BaSm₂PtO₅ (barium samarium platinum oxide) (P4/mbm) | r2SCAN | average volume per atom: 14.7 Å³/atom; vs experimental value: volume 14.64 Å³/atom (diffraction)